Benchmark for Gd2SnS5 (Pbam)

### Density
| source | value | notes |
|---|---|---|
| experiment | 5.907 g/cm³ | orthorhombic, from X-ray cell |
| r2SCAN+rVV10 | 5.88 g/cm³ | calculated |
| GGA-PBE | 5.74 g/cm³ | calculated |
| r²SCAN | 5.8 g/cm³ | calculated |

### Volume
| source | value | notes |
|---|---|---|
| experiment | 20.85 Å³/atom | 293 K, diffraction |
| r²SCAN | 21.24 Å³/atom | calculated |
| PBE+U | 21.55 Å³/atom | calculated |
| r2SCAN+rVV10 | 20.95 Å³/atom | calculated |
| GGA-PBE | 21.46 Å³/atom | calculated |